Calculated properties

We ran DFT-PBE on BaGe(BO3)2 in R-3 (compare: mixture) and found that its equilibrium volume V_0 (GGA-PBE) is 12.10 Å^3/atom and its energy of formation calculated with the PBE functional is -2.353 eV/atom.
When YCoGa2 in Cmcm (compare: mixture) is calculated with DFT-PBE, the equilibrium volume V_0 (GGA-PBE) is 17.46 Å^3/atom and the energy of formation calculated with the PBE functional is -0.535 eV/atom.
When NaCl-type scandium monosulfide (compare: structure) is calculated with DFT-PBE, the equilibrium volume V_0 (GGA-PBE) is 17.75 Å^3/atom and the energy of formation calculated with the PBE functional is -1.889 eV/atom. In the lab, ScS (Fm-3m) shows a volume of 17.23 Å³/atom (diffraction) and a formation enthalpy of -413 kJ/mol (NaCl type, 298 K).
When CaCu4P2 in R-3m (compare: structure) is calculated with DFT-PBE, the equilibrium volume V_0 (GGA-PBE) is 15.06 Å^3/atom and the energy of formation calculated with the PBE functional is -0.421 eV/atom.
When MgZrGe in Pnma (compare: mixture) is calculated with DFT-PBE, the equilibrium volume V_0 (GGA-PBE) is 19.17 Å^3/atom and the energy of formation calculated with the PBE functional is -0.504 eV/atom.
We ran DFT-PBE on β-lithium aluminum hydride (compare: structure) and found that its equilibrium volume V_0 (GGA-PBE) is 8.94 Å^3/atom and its energy of formation calculated with the PBE functional is -0.137 eV/atom. Measurements on LiAlH4 (P21/c) find a volume of 11.47 Å³/atom (diffraction) and a formation enthalpy of -117 kJ/mol (298 K).
We ran DFT-PBE on Ni3CdZn2 in P4/mmm (compare: mixture) and found that its equilibrium volume V_0 (GGA-PBE) is 13.12 Å^3/atom and its energy of formation calculated with the PBE functional is -0.147 eV/atom.